Simulation summary

r²SCANh gives CsLi3TiS4 (space group R3m) a calculated bandgap energy of 3.9 eV.
HSE06 hybrid DFT gives Pb5O4S (space group Pmmn) a calculated bandgap energy of 1.7 eV.
r2SCAN meta-GGA gives MnGeO4 (space group I4_1md) a calculated bandgap energy of 1.4 eV.
HSE06 hybrid DFT predicts that Rb2HgF4 (space group P4/mmm) has a calculated bandgap energy of 3.9 eV.
DD-r²SCANH with spin-orbit coupling predicts that Na2PbI4 (space group C2/m) has a calculated bandgap energy of 3.5 eV.
DD-r²SCANH gives NaAlF4 (space group Cmcm) a calculated bandgap energy of 13.7 eV.
GW (G0W0 from HSE06) gives magnesium selenide (MgSe) (space group P4_2/mnm) a calculated bandgap energy of 4.8 eV. As measured, MgSe (zincblende, F-43m) has a band gap of 4.0 eV.
r2SCAN meta-GGA predicts that W11B4P4 (space group P-4m2) has a calculated bandgap energy of 0.0 eV.
HSE06 hybrid DFT gives bismuth telluroiodide (BiTeI) (space group P3m1) a calculated bandgap energy of 1.6 eV. As measured, BiTeI (P3m1) has an optical gap of 0.39 eV (295 K, absorption).
HSE06 hybrid DFT gives Na2C2O4 (space group Immm) a calculated bandgap energy of 4.5 eV.
r²SCAN+U predicts that LiFe2VO6 (space group R3) has a calculated bandgap energy of 1.8 eV.
DFT (PBE) predicts that NaNi2P2 (space group I4/mmm) has a calculated bandgap energy of 0.0 eV.
r2SCAN meta-GGA gives CaPdBi (space group Pnma) a calculated bandgap energy of 0.0 eV.
HSE06 hybrid DFT predicts that Ba2LaInSe5 (space group Cmc2_1) has a calculated bandgap energy of 2.0 eV.
HSEsol predicts that Rb3W2Cl9 (space group P6_3/mmc) has a calculated bandgap energy of 2.0 eV.
HSE06 hybrid DFT gives KCuS (space group Cmcm) a calculated bandgap energy of 2.6 eV.
r2SCAN meta-GGA gives YMgRuH6 (space group F-43m) a calculated bandgap energy of 0.0 eV.
HSE06 hybrid DFT predicts that BiThO2F3 (space group P2_1/m) has a calculated bandgap energy of 4.8 eV.
r2SCAN meta-GGA gives TaMo2N2 (space group P6_3/mmc) a calculated bandgap energy of 0.0 eV.
HSE06 hybrid DFT gives potassium metathioborate (KBS2) (space group Immm) a calculated bandgap energy of 3.0 eV.
HSEsol predicts that TlAl2TeBr5 (space group P-1) has a calculated bandgap energy of 4.4 eV.
HSEsol predicts that RbCdP (space group P-6m2) has a calculated bandgap energy of 0.8 eV.
r²SCAN+U gives La2Ni3O9 (space group R-3m) a calculated bandgap energy of 0.2 eV.
HSE06 hybrid DFT predicts that lutetium sulfide (Lu2S3) (space group Pnma) has a calculated bandgap energy of 1.5 eV. Experiment gives Lu2S3 (R-3c) a band gap of 3.2 eV.